DFT results

According to optB88-vdW, W₃VS₅Se₃ (space group P3m1, no. 156) has a DOS near E_F (about ±0.4 eV) of 0.172 states/eV per atom, a spin polarisation of the electronic states near the Fermi level of -21.08 % and a highest spin moment of any atom of 0.891 μB. According to Stillinger-Weber (force field), ZnS (space group P6₃mc, no. 186) ((0001) biaxial strain, ε = +0.8%) has a volume of 19.9 Å³ per atom. As measured, unstrained ZnS (16-layer polytype, P63mc) has a volume of 19.78 Å³/atom (diffraction). According to PBE, Mg₃Ti₂O₇ (space group Cmc2₁, no. 36) ((001) biaxial strain, ε = +2.4%) has an electron effective mass m* of 2.83 m₀. According to PBEsol, Ti3Co3SiGe2 (space group P-6) has a DOS near E_F (about ±0.4 eV) of 0.796 states/eV per atom, a spin polarisation of the electronic states near the Fermi level of 0.63 % and a highest spin moment of any atom of 0.044 μB. At the PBE level, B2 TiRu (space group Pm-3m) (+2.4% uniaxial strain along [110]) shows a volume of 14.7 Å³ per atom. Experimentally, unstrained TiRu (Pm-3m) has a volume of 14.47 Å³/atom (diffraction). At the LDA level, RbPbI₂Br (space group Pmmm, no. 47) (P = 8 GPa) shows a volume of 32.0 Å³ per atom. At the PET-OMat-S (machine-learned potential) level, Co5AuSn2 (space group Amm2) shows a formation energy per atom of 0.14 eV per atom. At the rev-vdW-DF2 level, h-BN (space group P6₃/mmc, no. 194) (+1.5% [1-100] uniaxial strain) shows a mean transverse strain ε_trans of -0.104 %. According to PBEsol, Fe (space group Im-3m, no. 229) (initial space group Fmmm, No. 69) has a magnetization M of 2.10 μB/atom. Measurements on it find a saturation moment per atom of 2.22 μB (from saturation magnetisation). According to WC, ScIn₂GaN₄ (space group P3m1, no. 156) ((0001)-plane biaxial strain: +2.4%, cell clamped out of plane) has an electron effective mass m* of 0.12 m₀. At the MS2 level, a sheet of SnSSe (+1.5% uniaxial strain in its plane, at right angles to a shortest lattice vector) shows an electron affinity (EA) of 5.29 eV. At the SevenNet-l3i5 (machine-learned potential) level, MnFe₂Co₈Ni (space group Cmm2, no. 35) ((001) biaxial strain, ε = -1.2%) shows an energy difference ΔE with respect to the unstrained lattice of 1.204 meV/atom and an average in-plane stress (tensile positive) of -1.480 GPa.